Formula  Space group  Case  expt.  Method  Computed band-gap energy [eV]
Fe₂Y₂CSi₂  C2/m, No. 12  -  band gap = 0 eV (a metal, no gap)  hybrid DFT (HSE06)  0.00
Pd₂LaMg  R3̄m, No. 166  (112̄0)-oriented surface, 9.0 Å thick film  -  hybrid DFT (HSE06)  0.00
Zn₅Sc₆Si  Cmmm, No. 65  -  -  HISS  0.00
MgPd6Ag5  Cmmm  (010) surface, 6.0 Å film  -  DFT (PBEsol)  0.00
SnAgSb  P3m1, No. 156  -  -  r2SCAN-L  0.00
ReLi₅N₄  Pmmn, No. 59  -  -  MS-PBEl  3.13
Sn₂RbKS₂O  C2/m, No. 12  -  -  DFT (r2SCAN)  1.14
CaSr₂I₆  C2/m, No. 12  ultrathin sheet, 2-layer-thick film  -  HISS  5.42
Zn₃MgSe₂Te₂  Cmm2, No. 35  -  -  hybrid DFT (HSE06)  2.03
PtRuW₂  I4/mmm, No. 139  (100)-oriented surface, 7.8 Å thick film  -  DFT (PBEsol)  0.00
AlCu₂Ni  R3m, No. 160  -  -  HISS  0.00
Fe₆SiSnGe  P6̄, No. 174  -  -  PBEsol+DMFT  0.00
HgAg₂SiS₄  Pmn2₁, No. 31  -  -  hybrid DFT (HSE06)  1.73
AuTlI₆  C2/m, No. 12  (010)-oriented surface, 11.2 Å thick film  -  hybrid DFT (HSE06)  2.11
WC-type ZrSe  P-6m2  (11-20) surface, 5.3 Å film  -  MS-PBEl  0.00
Zn₃Mo  Pm3̄m, No. 221  (111)-oriented surface, 4.4 Å thick film  -  rev-vdW-DF2  0.00